| crystal | symmetry | system | method | remark | result | expt. |
|---|---|---|---|---|---|---|
| FeCu2Ga4 | I4/mmm | -1% biaxial strain in the (100) plane | HSE06 | - | calculated band gap 0.00 eV | - |
| HfTiNbPd | P4mm | - | HSE06 | - | calculated band gap 0.00 eV | - |
| SrCaAuP | F-43m | - | PET-OMAD-S (machine-learned potential) | - | compression modulus 54 GPa | - |
| Nb4CN3 | Fmm2 | - | OFR2 | - | volume per atom 10.9 A^3/atom | - |
| Fe4ZrSi3 | P4/mmm | - | HISS | doubtful | calculated smallest direct gap 1.089 eV | - |
| ZnSe | P42/mnm | - | SevenNet-0 (machine-learned potential) | - | ΔEf -0.68 eV per atom | ZnSe (F-43m): formation enthalpy -38 kcal/mol (298 K) |
| La3BiO3 | C2/m | - | MACE-MPA-0 (machine-learned potential) | - | polycrystalline shear modulus in the Voigt-Reuss-Hill approximation 26.16 GPa; Young's modulus (Voigt–Reuss–Hill average) 70.17 GPa; Poisson's ratio from the Hill-averaged bulk and shear moduli 0.341; longitudinal acoustic velocity (polycrystalline average) 3.922 km/s; transverse sound velocity vt of the polycrystalline aggregate 1.927 km/s; ΘD (elastic) 227.6 K | - |
| CaAlSbO | P6_3mc | - | PBEsol | - | volume per atom 21.3 A^3/atom | - |
| Cd3Zn3SeTe5 | P3m1 | at 0.5 GPa | HSE06 | without LO-TO splitting | maximum zone-center phonon frequency (no LO-TO splitting) 220 cm-1 | - |
| TiAl2 | P6_3/mmc | - | PET-OMat-S (machine-learned potential) | - | volume per atom 16.1 A^3/atom | TiAl2 (Cmmm): volume 16.09 Å³/atom (diffraction) |
| Cu2HgSnSTe2Se | Cm | - | PET-OMat-S (machine-learned potential) | without LO-TO splitting | maximum zone-center phonon frequency (no LO-TO splitting) 271 cm-1 | - |
| Cs2La2ZnCdTe6 | Amm2 | - | r²SCAN | - | lowest ω_opt(Γ) (< 0 if imaginary) 22.20 cm-1; mean clamped-ion dielectric constant 5.625; polarization-averaged long-wavelength refractive index 2.372 | - |
| In2Te5(I) | Cc | - | PET-MAD-S 1.6+D3(BJ) (machine-learned potential) | doubtful | ΔEf -0.32 eV per atom | In2Te5 (phase not stated): formation enthalpy -191.7 kJ/mol |
| Cu2Al2SeS3 | C2 | +2% uniaxial strain along [010], other dimensions held | HSE06 | - | lowest ω_opt(Γ) (< 0 if imaginary) 73.84 cm-1 | - |
| SrMg3S4 | Cmmm | - | BEEF-vdW | - | calculated band gap 2.33 eV | - |
| beta-Cu2HgI4 | - | -3% uniaxial strain along [001] | MACE-MPA-0+D3(BJ) (machine-learned potential) | - | E_strain 1.031 meV/atom; uniaxial normal stress (compression negative) -0.329 GPa | - |
| Sc2InN3 | I4/mmm | +2.25% biaxial strain in the (001) plane, other dimensions held | r²SCAN | - | average distance from each atom to its closest neighbor 2.251 Å; shortest center-to-vertex distance in the Sc coordination polyhedron 2.218 Å; distance from Sc to its farthest first-shell neighbor 2.330 Å | - |
| Sb3S2 | I4/mmm | - | vdW-DF2 | without LO-TO splitting | maximum zone-center phonon frequency (no LO-TO splitting) 199 cm-1 | - |
| AlSc3GaN5 | R3m | - | PET-OMat-S (machine-learned potential) | - | lowest ω_opt(Γ) (< 0 if imaginary) 83.81 cm-1; mean κ_lat (T = 300 K) 4.867 W m-1 K-1; basal-plane (⊥ c) lattice thermal conductivity at T = 300 K 5.801 W m-1 K-1; κL along the c axis at 300 K 2.998 W m-1 K-1; κl,avg (300 K, no isotope scattering) 4.872 W m-1 K-1 | - |
| Ba2TaSnO6 | P4/mmm | - | r²SCAN-L | - | volume per atom 14.6 A^3/atom | - |
| chalcopyrite ZnSiP2 | - | +1% biaxial strain in the (001) plane | PBEsol on HSE06 bands + SOC | - | μn (directional avg., T = 300 K) 592.4 cm²/(V s); electron mobility μn (avg. in strained plane, T = 300 K) 760.3 cm²/(V s); μe at 300 K (⊥ strained plane) 256.7 cm²/(V s) | ZnSiP2 (I-42d): electron mobility 100 cm²/(V s) (n-type, 1e17-1e18 cm-3) |
| MgTiN2 | I4_1/amd | - | r²SCAN | without LO-TO splitting | maximum zone-center phonon frequency (no LO-TO splitting) 605 cm-1 | - |
| Ag2CdSiS2Se2 | Fmm2 | - | PET-OMAD-S (machine-learned potential) | - | volume per atom 23.2 A^3/atom | - |
| MnIrCoGe | F-43m | at 3 GPa | PBEsol | without LO-TO splitting | maximum zone-center phonon frequency (no LO-TO splitting) 257 cm-1 | - |
| TiNiIrAl | F-43m | at 8 GPa | PBEsol+DMFT | - | largest screened d-shell local moment in the paramagnetic phase 0.131 μ_B; max. instantaneous d moment 1.555 μ_B; m*/m_band 1.255 | - |
| CaGeCl4 | C2/m | - | rVV10 | - | harmonic mean of the directional hole effective masses 1.159 m_0; polycrystalline shear modulus in the Voigt-Reuss-Hill approximation 10.38 GPa; Young's modulus (Voigt–Reuss–Hill average) 26.71 GPa; Poisson's ratio from the Hill-averaged bulk and shear moduli 0.286 | - |
| YScAl2N4 | C2/m | -1.2% biaxial strain in the (010) plane | PBEsol | - | lowest ω_opt(Γ) (< 0 if imaginary) 196.3 cm-1; mean clamped-ion dielectric constant 8.153; polarization-averaged long-wavelength refractive index 2.855 | - |
| TiPdGe | P-62m | - | r²SCAN | - | cell length a 6.594 Å; c lattice constant 3.715 Å; calculated density 8.080 g/cc; average distance from each atom to its closest neighbor 2.562 Å | a = 6.603, c = 3.7 Å (X-ray diffraction) |
| Ti4WCu3 | P4/mmm | - | PBEsol | - | compression modulus 152 GPa | - |
| sanmartinite (ZnWO4) | - | -2% uniaxial strain along [010] | HSE06 | - | cell length a 4.724 Å; b-axis lattice constant 5.635 Å; c lattice constant 4.936 Å; calculated density 7.916 g/cc; average distance from each atom to its closest neighbor 1.862 Å; shortest center-to-vertex distance in the O coordination polyhedron 1.778 Å | ZnWO4 (monoclinic wolframite, P2/c): a = 4.684, b = 5.71, c = 4.922 Å (powder, diffraction, on the paper's own axes); unstrained ZnWO4 (P2/c): density 7.87 g/cm³ |
| wurtzite ZnO | P6_3mc | +2.25% shear strain between [0001] and [1-100] | HSE06 | - | calculated smallest direct gap 2.485 eV | unstrained ZnO (wurtzite, P63mc): band gap 3.35 eV (300 K, direct) |
| In3Al2NAs4 | R3m | on the lattice of In3Al2NP4 | r²SCAN | - | average distance from each atom to its closest neighbor 2.302 Å; avg. NN distance at the As site (4 neighbors) 2.461 Å | - |